BiInSe3, sheet / LDA / electron affinity (EA) 5.4 eV
MnP-type NiSi, +1.6% equibiaxial strain in (001) / GGA-PBEsol / cell parameter a 5.199 Å / lattice parameter b 3.406 Å / cell length c 5.415 Å / density ρ 6.012 g/cm^3 / avg. NN distance r_NN 2.277 Å / smallest first-neighbour distance of silicon 2.277 Å [observed: NiSi (orthorhombic Pnma): a = 5.178, b = 3.331 Å (Pnma setting, powder XRD, on the paper's own axes); unstrained NiSi (orthorhombic, Pnma): density = 5.97 g/cm³ (calculated from X-ray lattice constants)]
In2GaAlO6 in P-6m2, +1% biaxial strain in the (11-20) plane / rSCAN / electron effective mass 0.26 m0
HfSnSi2O8 in I-4m2, +4.5% shear strain between [100] and [001] / GGA-PBE / calculated band-gap energy 2.6 eV
ordered Sn0.25Si1.25Ge0.5C in P3m1, -1.5% equibiaxial strain in (10-10) / GGA-PBE / cell length c 17.10 Å / density ρ 4.365 g/cm^3 / avg. NN distance r_NN 1.975 Å / smallest first-neighbour distance of germanium 2.259 Å / maximum distance from Ge to its first-shell neighbors 2.364 Å / lattice strain Δd/d_0 of the (10-10) planes 0.906 %
Si7C in P-43m, -3% equibiaxial strain in (001) / Tersoff (force field) / strain energy per atom 17.93 meV atom⁻¹ / average in-plane normal stress (+ tensile, − compressive) -5.750 GPa
SbSBr in Pnma, -1.2% biaxial strain in the (100) plane / PBE+D3(BJ) / electron effective mass 0.37 m0
Y3Si6N11 in P4bm, at 3 GPa / GGA-PBE / harmonic mean of the directional hole effective masses 1.552 m0
ordered InP0.5As0.5 in P-4m2, +1% equibiaxial strain in (001) / HSE / calculated smallest valence-to-conduction band gap at the same k-point 1.027 eV
Ga8P3NAs4 in R3m, +1.5% biaxial strain in (0001), no Poisson relaxation / MACE-MPA-0 (machine-learned potential) / strain energy per atom 5.068 meV atom⁻¹ / average in-plane normal stress (+ tensile, − compressive) 2.508 GPa
MgZnAsI in P3m1 / PBE+D3(BJ) / density ρ 4.253 g/cm^3 / avg. NN distance r_NN 2.557 Å / cell parameter a 4.196 Å / cell length c 7.464 Å / mean distance between the Mg site and its first-shell neighbors 2.504 Å
fcc Ir / GGA-PBEsol / average volume per atom 14 Å^3/atom [observed: volume = 14.15 Å³/atom (diffraction)]
InScYN3 in P3m1 / MACE-MPA-0 (machine-learned potential) (remark: without LO-TO splitting) / highest Γ-point phonon frequency 549 cm-1
MnLa4Mg in F-43m / GGA-PBE / ΔH_f 0.1 eV atom⁻¹
Ga4MnBaO8 in Imm2 / PBE+U / cell parameter a 8.154 Å / lattice parameter b 9.180 Å / cell length c 5.162 Å
ordered Ge0.3Si0.7 in Imm2 / revTPSS (remark: doubtful: it includes the strain energy of another functional's geometry) / ΔH_f 0.0 eV atom⁻¹
wurtzite AlN in P6_3mc, -1.6% equibiaxial strain in (0001) / AM05 / average volume per atom 10 Å^3/atom [observed: unstrained AlN (P63mc): volume = 10.43 Å³/atom (diffraction)]
CdFeCo2 in Fm-3m / GGA-PBE / ΔH_f 0.3 eV atom⁻¹
Bi6YNa in P4/mmm, uniaxially strained by +2.25% along [001] / LDA / average DOS within approximately ±0.2 eV of the Fermi level 0.478 states/eV per atom / strain energy per atom 1.185 meV atom⁻¹ / uniaxial stress (tension positive) 0.700 GPa
SnZrCaPbO6 in F-43m / GGA-PBE / calculated band-gap energy 3.2 eV
B2NP in P3m1 / GGA-PBEsol / frequency of the lowest Γ-point optical mode (negative values denote imaginary frequencies) 266.0 cm-1
ordered ZnS0.5Se0.5 in Cm / MS2 / electron effective mass 0.16 m0
HfMgO3 in R3m / GGA-PBE / calculated band-gap energy 1.9 eV
ordered GaAs0.875P0.125 in P3m1 / GGA-PBEsol / calculated band-gap energy 0.5 eV
Ti2N2O in Cmc2_1 / LDA / electron effective mass 0.92 m0
Cs2TeBrF6 in Fm-3m / optB88-vdW / average DOS within approximately ±0.2 eV of the Fermi level 0.445 states/eV per atom
TaLaSr2O6 in R-3 / GGA-PBEsol / calculated smallest valence-to-conduction band gap at the same k-point 3.902 eV
ordered CdSe0.75Te0.25 in Pmm2 / GGA-PBEsol / bulk elastic modulus 49 GPa
PtSSe, free-standing 2D crystal / LDA / calculated band-gap energy 1.4 eV
GaSbBr6, free-standing 2D crystal, under an in-plane biaxial strain of +1.5% / GGA-PBE / avg. NN distance r_NN 2.622 Å / geometric thickness (center to center of the outermost atoms) 3.051 Å / smallest first-neighbour distance of bromine 2.589 Å / maximum distance from Br to its first-shell neighbors 2.854 Å
AlZnScO4 in R3m / GGA-PBEsol / electron effective mass 0.40 m0
NaCl-type ZrP, at 7.5 GPa / WC / calculated band-gap energy 0.0 eV